Computed values

formula  symmetry  case  functional  remark  result  observed
B1 silver chloride  -  using the NaCl cell parameters  PET-OMat-S (machine-learned potential)  without LO-TO splitting  highest phonon wavenumber at q = 0 (without LO–TO splitting) 72 1/cm  unstrained AgCl (Fm-3m): highest zone-centre phonon = 119 cm⁻¹ (25 K, far-infrared reflection)
alpha-quartz silica  -  -3% biaxial strain parallel to (0001)  HSE06@PBE  -  computed E_g 7.7 eV  unstrained SiO2 (quartz, P3121): band gap = 9.0 eV (approximate)
TaNbC2  Imm2  -  PET-MAD-S 1.6 (machine-learned potential)  without LO-TO splitting  highest phonon wavenumber at q = 0 (without LO–TO splitting) 585 1/cm  -
CrMnTe2  Pmma  initial space group: Pmma  LDA  -  magnetic moment per atom 1.7 μ_B/atom  -
In3Al3PAs5  Cm  uniaxially strained by -4.5% along [001], zero transverse strain  PBEsol  -  electron effective mass 0.08 m0  -
ordered GaTe0.5Se0.5  P-6m2  -  rVV10  doubtful  G_VRH 16.79 GPa; E_VRH 42.25 GPa; elastic stiffness coefficient c11 74.26 GPa; elastic stiffness coefficient c12 21.99 GPa; elastic stiffness coefficient c13 13.08 GPa; elastic stiffness coefficient c33 36.34 GPa  -
Pt5CdAs  P4/mmm  -  PBE  -  ρ 16.44 g cm⁻³; average nearest-neighbor distance ⟨d_NN⟩ 2.629 Å; unit-cell parameter a 4.015 Å; c-axis length 7.286 Å; mean distance between the cadmium site and the 12 closest atoms 2.874 Å  -
magnesium arsenide  Pn-3m  +1.6% biaxial strain parallel to (001)  PBEsol  -  strain energy E_s 3.776 meV atom⁻¹; average of the two in-plane principal stresses (tension taken as positive) 1.585 GPa  -
yttrium tantalate  P-4m2  -  rSCAN  -  orientationally averaged effective hole mass (harmonic average) 1.293 m0  -
cobalt monoboride  Pnma  -  PBE  doubtful  DOS within ~0.2 eV of E_F 0.173 states/eV per atom  -
HfZrGeTiO8  I-4  using the HfZrGeSiO8 cell parameters  SevenNet-0+D3(BJ) (machine-learned potential)  -  bulk elastic modulus 257 GPa  -
rubidium chloride  Fm-3m  using the KCl cell parameters  GW (G0W0 from PBE)  -  computed E_g 8.2 eV  unstrained RbCl (Fm-3m): band gap = 8.3 eV